{"formula": "Rb2PoI6", "sg": "Fm-3m", "xc": "r2SCAN+rVV10", "ΔEf [eV per atom]": -0.93}
{"formula": "HgZnO2", "sg": "P42/mmc", "xc": "r2SCAN+rVV10", "ΔEf [eV per atom]": -0.91}
{"formula": "ordered HfNI0.5Cl0.5", "sg": "No. 59", "xc": "r2SCAN+D4", "ΔEf [eV per atom]": -1.92}
{"formula": "Na2Zn2O3", "sg": "No. 14", "xc": "r2SCAN", "ΔEf [eV per atom]": -1.58}
{"formula": "rubidium lead fluoride", "sg": "No. 161", "xc": "LDA", "ΔEf [eV per atom]": -2.64}
{"formula": "LaIr3", "sg": "No. 221", "xc": "PBE", "ΔEf [eV per atom]": -0.11}
{"formula": "germanium diiodide", "sg": "No. 166", "xc": "rev-vdW-DF2", "ΔEf [eV per atom]": -0.34, "measured": "GeI2 (P-3m1): formation enthalpy -92 kJ/mol (298 K)"}
{"formula": "Th4CN3", "sg": "No. 221", "xc": "PBE", "ΔEf [eV per atom]": -1.24}
{"formula": "DyPt2Si2", "sg": "No. 139", "xc": "r2SCAN", "ΔEf [eV per atom]": -1.10}
{"formula": "LaYHf2Be5", "sg": "P-3m1", "xc": "r2SCAN", "ΔEf [eV per atom]": -0.14}
{"formula": "Ca2CuZn2P3", "sg": "No. 194", "xc": "r2SCAN+rVV10", "ΔEf [eV per atom]": -0.91}
{"formula": "YPd2Ga", "sg": "No. 62", "xc": "r2SCAN", "ΔEf [eV per atom]": -0.92}
{"formula": "Ca2Pt", "sg": "No. 225", "xc": "PBE", "ΔEf [eV per atom]": -0.75}
{"formula": "Zr3Al5Sn2", "sg": "No. 65", "xc": "r2SCAN", "ΔEf [eV per atom]": -0.43}
{"formula": "CsAu2Sn2", "sg": "No. 12", "xc": "r2SCAN", "ΔEf [eV per atom]": -0.32}
{"formula": "FeCoAlSi", "sg": "No. 216", "xc": "r2SCAN", "ΔEf [eV per atom]": -0.40}
{"formula": "Pr4Ir6Ge10H", "sg": "No. 1", "case": "no spin", "xc": "r2SCAN", "ΔEf [eV per atom]": -0.75}
{"formula": "LiIrSn4", "sg": "No. 140", "xc": "PBE", "ΔEf [eV per atom]": -0.29}
{"formula": "lithium nitrate", "sg": "No. 167", "xc": "rev-vdW-DF2", "ΔEf [eV per atom]": -1.09, "measured": "formation enthalpy -482.9 kJ/mol (298.15 K, National Bureau of Standards evaluation of thermochemical measurements)"}
{"formula": "ordered GeSe0.5S0.5", "sg": "No. 11", "xc": "r2SCAN+rVV10", "ΔEf [eV per atom]": -0.24}
{"formula": "ScPS", "sg": "No. 62", "xc": "r2SCAN", "ΔEf [eV per atom]": -1.57}
{"formula": "B20 PdGa", "xc": "r2SCAN", "ΔEf [eV per atom]": -0.66, "measured": "formation enthalpy -143.2 kJ/mol, or -0.7421 eV/atom (powder, direct synthesis calorimetry)"}
{"formula": "Ca3(CN2)S2", "sg": "No. 164", "xc": "r2SCAN", "ΔEf [eV per atom]": -1.72}
{"formula": "Li4Cu4P3", "sg": "No. 164", "xc": "r2SCAN", "ΔEf [eV per atom]": -0.46}